SiWO5 (C2/c) by r2SCAN+D3(BJ) → mean high-frequency relative permittivity 4.439, polarization-averaged long-wavelength refractive index 2.107
monoclinic BaSe2Sr5Te4 (#12) by DFT-PBEsol → mean high-frequency relative permittivity 6.029, polarization-averaged long-wavelength refractive index 2.455
tetragonal BrClF2RbSc (#139) by r2SCAN+D3(BJ) → mean high-frequency relative permittivity 2.695, polarization-averaged long-wavelength refractive index 1.642, birefringence n_∥ − n_⊥ relative to the optic axis 0.155
monoclinic O3PbTi (#11) by DFT (r2SCAN) → mean high-frequency relative permittivity 5.017, polarization-averaged long-wavelength refractive index 2.240; vs lab value: O3PbTi (P4mm): electronic permittivity 6.25, refractive index 2.668 (ceramic, at 633 nm, 300 K, ellipsometry)
orthorhombic Al4As4InSb (#44), (001)-plane biaxial strain: +1% by DFT-PBEsol (remark: doubtful) → mean high-frequency relative permittivity 11.12, polarization-averaged long-wavelength refractive index 3.334
monoclinic Ag2BeBrI3 (#8) by DFT (r2SCAN) → mean high-frequency relative permittivity 3.981, polarization-averaged long-wavelength refractive index 1.995
AlP (P42/mnm) by r2SCAN+D3(BJ) → mean high-frequency relative permittivity 7.101, polarization-averaged long-wavelength refractive index 2.665, birefringence n_∥ − n_⊥ relative to the optic axis -0.043; vs lab value: AlP (F-43m): refractive index 2.85 (at 630 nm); AlP (sphalerite, F-43m): electronic permittivity 7.5 (derived from refractive index measurements)
tetragonal Al4GaSb5 (#82) by DFT-PBEsol (remark: doubtful) → mean high-frequency relative permittivity 12.85, Tr(κ_L)/3 at 300 K 31.31 W m-1 K-1, κ_lat ⊥ c at 300 K 31.24 W m-1 K-1, c-axis lattice thermal conductivity at 300 K 31.44 W m-1 K-1, average lattice thermal conductivity of the isotopically pure crystal at 300 K 31.85 W m-1 K-1, polarization-averaged long-wavelength refractive index 3.585